ordered Cs0.5K0.5Br [R-3m]
functional: DFT-PBE
remark: without LO-TO splitting
highest-frequency Γ mode without LO–TO splitting: 108 cm^-1

Pd3PtGe2Si2 [Pm]
functional: DFT-PBEsol
electronic density of states near the Fermi level (within about 0.4 eV): 0.290 states/eV per atom

NbMoSe4 [P-3m1]
functional: DFT (LDA)
remark: doubtful: it includes the strain energy of another functional's geometry
E_f: -0.80 eV per atom

Ga3As2PO12 [C2]
functional: MACE-MPA-0 (machine-learned potential)
E_f: -1.87 eV per atom

TiRuO4 [Cmmm]
functional: DFT-r2SCAN
a: 6.495 Å
lattice constant b: 6.600 Å
c lattice constant: 2.962 Å

KLaCl4 [R-3m], neutral Cl vacancy (4-fold site), 24-atom cell
functional: DFT-PBE
net μ_spin per cell: 1.003 Bohr magnetons
maximum local spin moment: 0.247 Bohr magnetons

half-Heusler NbFeSb
functional: DFT (LDA)
theoretical direct band gap: 1.158 eV

rhombohedral Al4C3(11-20) slab [R-3m], 6.6 Å thick layer
functional: PBE+D3(BJ)
theoretical E_gap: 1.41 eV
lab value: bulk Al4C3 (R-3m): band gap 2.3 eV (single crystal, optical absorption)

ZrS2 [P6_3mc], 2D slab, layer number N = 1
functional: DFT (LDA)
remark: doubtful: it includes the strain energy of another functional's geometry
E_f: -1.63 eV per atom

CrSi2-type HfSn2, Ti dopant on a Hf site, dopant: Ti, 11.1%
functional: DFT-r2SCAN
electronic density of states near the Fermi level (within about 0.4 eV): 0.392 states/eV per atom

NiAs-type PdSb(10-10) slab, 10.6 Å thick layer
functional: DFT-PBE
γ_surf: 0.71 J/m2

LaBiO2I2, As dopant on a Bi site in a sheet, 1-in-4 replacement
functional: HSE06@PBE
remark: doubtful
ionization potential (IP): 7.02 eV

CdHfO3 [R3c], neutral Hf vacancy, 70-atom cell, from the pure elements
functional: DFT-PBEsol
defect formation energy: 16.83 eV

magnesite (MgCO3), neutral Li interstitial defect, calculated in a cell of 40 atoms
functional: DFT-PBE
maximum host-atom displacement: 0.401 Å

MgZn2Te3 [P3m1], (11-20) surface, 4.4 Å film
functional: DFT-PBEsol
avg. NN distance r_NN: 2.589 Å
slab thickness d between the centres of the outermost atoms: 2.919 Å
minimum atomic pair distance r_min: 2.555 Å

ordered Sn0.25Si0.25Ge0.5(100) slab [Pmn2_1], 10.3 Å slab, dangling bonds saturated with H
functional: DFT-PBEsol
conduction band minimum below the vacuum level: 3.60 eV

In3AlAs4 [Cm]
functional: DFT (LDA)
a: 13.87 Å
lattice constant b: 4.185 Å
c lattice constant: 7.243 Å
density: 5.385 g/cm³
avg. NN distance r_NN: 2.518 Å
β angle of the conventional unit cell: 100.0 degrees

HAl5O8 [P6_3mc], neutral O vacancy (site 2 of 4), calculated in a cell of 28 atoms
functional: DFT-r2SCAN
theoretical width of the largest electronic gap close to E_F: 3.460 eV
theoretical gap between the highest occupied and lowest unoccupied levels: 3.460 eV

δ-WN(11-20) slab, 10.0 Å thick layer
functional: DFT-PBEsol
γ_surf: 2.05 J/m2

Co6Pd [C2/m]
functional: MEAM (force field)
G_VRH: 96.07 GPa
aggregate Young's modulus Y (VRH): 252.5 GPa
VRH Poisson's ratio: 0.314
polycrystalline P-wave velocity: 6.176 km s⁻¹
isotropic aggregate V_S: 3.214 km s⁻¹
elastic-constant Debye temperature T_D: 471.2 K

ZnSiN2(11-20) slab [P3m1], 7.7 Å thick layer
functional: DFT-PBE
ionization potential (IP): 5.20 eV

Pd, substitutional Co, 1-in-27 replacement
functional: DFT-PBEsol
maximum local spin moment: 2.214 Bohr magnetons

defect stannite ZnIn2Se4(101) slab [I-42m], 10.5 Å thick layer
functional: PBE+D3(BJ)
remark: doubtful: it includes the strain energy of another functional's geometry
γ_surf: 0.60 J/m2

Al3Ga3P2As3Sb [Cm]
functional: DFT (LDA)
directionally averaged hole effective mass (harmonic mean): 0.201 m₀